First-principles data

DFT (LDA) gives AuBa$_{2}$P [Fm-3m] a mean atomic volume of 28 Å³/atom.
hybrid DFT (HSE06) predicts that Zr6CdAg [Pm-3] has a mean atomic volume of 22 Å³/atom.
PET-OMat-S (machine-learned potential) predicts that zinc-blende HgTe (+0.5% biaxial strain in the (110) plane) has a mean atomic volume of 37 Å³/atom. In the lab, unstrained HgTe (F-43m) shows a volume of 33.50 Å³/atom (diffraction).
hybrid DFT (HSE06) predicts that Al$_{3}$Ta$_{2}$ [P4/m] has a mean atomic volume of 16 Å³/atom.
hybrid DFT (HSE06) predicts that AuBaZn$_{2}$ [R-3m] has a mean atomic volume of 26 Å³/atom.
Tersoff (force field) gives zinc-blende BeO (+1% biaxial strain in the (110) plane) a mean atomic volume of 8 Å³/atom. Experiment gives unstrained BeO (P63mc) a volume of 6.90 Å³/atom (diffraction).
hybrid DFT (HSE06) gives LiAgTa2O6 [R3] a mean atomic volume of 12 Å³/atom.
DFT (r2SCAN) predicts that CoNiPt$_{2}$ [P2/m] (+1.2% biaxial strain in the (001) plane) has a mean atomic volume of 14 Å³/atom.
hybrid DFT (HSE06) predicts that CuGe$_{2}$Sb$_{3}$ [Cm] has a mean atomic volume of 28 Å³/atom.
MS0 gives ordered NiGe$_{0.5}$Si$_{0.5}$ [Pmn2$_{1}$] a mean atomic volume of 12 Å³/atom.
hybrid DFT (HSE06) gives Ge$_{2}$PbSi$_{2}$ [R3m] a mean atomic volume of 25 Å³/atom.
vdW-DF3-opt2 predicts that Pd$_{5}$Sn [R32] has a mean atomic volume of 16 Å³/atom.
DFT (PBEsol) gives Cd$_{3}$Cl$_{2}$Te$_{2}$ [I2$_{1}$3] (remark: doubtful: two programs disagree under PBEsol) a mean atomic volume of 29 Å³/atom.
DFT (r2SCAN) gives NaSeTeY [I2$_{1}$2$_{1}$2$_{1}$] (+1.6% biaxial strain in the (001) plane) a mean atomic volume of 34 Å³/atom.
rSCAN predicts that GaIr [P6$_{3}$/mmc] has a mean atomic volume of 16 Å³/atom. In the lab, GaIr (Pm-3m) shows a volume of 13.55 Å³/atom (diffraction).
PET-OMat-S (machine-learned potential) gives KRbTe [P4/nmm] a mean atomic volume of 46 Å³/atom.
PET-OMat-S (machine-learned potential) gives Cl$_{3}$Pu [P6$_{3}$/m] (+3% biaxial strain in the (0001) plane) a mean atomic volume of 26 Å³/atom. When unstrained Cl3Pu (P63/m) is measured, the volume is 24.99 Å³/atom (diffraction).
DFT (LDA) predicts that GePTe$_{3}$ [R-3] (+3% biaxial strain in the (0001) plane) has a mean atomic volume of 27 Å³/atom.
hybrid DFT (HSE06) gives FeGa [Pm-3m] a mean atomic volume of 14 Å³/atom. In experiments on FeGa (R-3m), the volume is 13.33 Å³/atom (diffraction).
PET-MAD-S 1.6 (machine-learned potential) predicts that BaCF [C2/m] has a mean atomic volume of 22 Å³/atom.
r2SCAN-L gives Cu3S2 [R32] a mean atomic volume of 15 Å³/atom.
hybrid DFT (HSE06) predicts that Au$_{2}$CoInPd [P3m1] (remark: not the ground state) has a mean atomic volume of 18 Å³/atom.
hybrid DFT (HSE06) gives Sc2RuIn [P4/mmm] (at 3 GPa) a mean atomic volume of 19 Å³/atom. In the lab, Sc2RuIn (P4/mmm) at ambient pressure shows a volume of 19.23 Å³/atom (293 K, diffraction).
DFT (r2SCAN) gives AlCd$_{2}$ [Cmmm] a mean atomic volume of 20 Å³/atom.
PET-OMAD-S+D3(BJ) (machine-learned potential) predicts that 3R-MoSe$_{2}$ [R3m] has a mean atomic volume of 19 Å³/atom.
rVV10 gives O$_{2}$Te [P4$_{2}$/mbc] a mean atomic volume of 17 Å³/atom. In experiments on O2Te (P41212), the volume is 14.66 Å³/atom (diffraction).
DFT (LDA) gives Li$_{2}$NaSb [Fm-3m] a mean atomic volume of 18 Å³/atom.
MACE-MPA-0 (machine-learned potential) gives Al$_{3}$AsSb$_{2}$ [Cm] a mean atomic volume of 28 Å³/atom.
MACE-MPA-0 (machine-learned potential) gives BiK$_{3}$Mg$_{2}$O$_{6}$ [C2/m] a mean atomic volume of 14 Å³/atom.
PET-MAD-S 1.6 (machine-learned potential) predicts that AgAuTi$_{4}$Zr$_{6}$ [I4/mmm] has a mean atomic volume of 20 Å³/atom.
DFT (r2SCAN) gives IrRh$_{6}$Sc [Fm-3m] a mean atomic volume of 14 Å³/atom.
r2SCAN+D3(BJ) gives Sn3TeS3Se2 [P3m1] a mean atomic volume of 26 Å³/atom.